Computed values

1. Heusler TmAu2In (Fm-3m): PBEsol ΔHf -0.7 eV/atom
2. Sc₅Al₃N₈ (R3̄m): PBEsol ΔHf -1.8 eV/atom
3. K2TaNbO6 (Pm): PET-OMat-S (machine-learned potential) V/N 13 Å3/atom
4. 2H-LiNbS₂, -3.6% uniaxial strain along [11-20]: vdW-DF V/N 16 Å3/atom [measured: unstrained LiNbS2 (P63/mmc): volume = 15.49 Å³/atom (diffraction)]
5. Sr₂MnPtO₆ (P4/mmm): LAK (remark: doubtful: it includes the strain energy of another functional's geometry) ΔHf -2.1 eV/atom
6. C15 YAl₂, +0.5% biaxial strain in the (001) plane: PET-OMAD-S (machine-learned potential) V/N 20 Å3/atom
7. W3Mo2 (Fmmm), -3.6% biaxial strain in the (100) plane, other dimensions held: PBE density of states N(E) averaged over approximately EF ± 0.2 eV 0.501 states/eV per atom, strain energy per atom 97.68 meV atom⁻¹, average in-plane stress (σxx + σyy)/2 (tensile > 0) -29.23 GPa
8. GeS₂, 2D form: HSE06@PBE conduction band minimum below the vacuum level 3.7 eV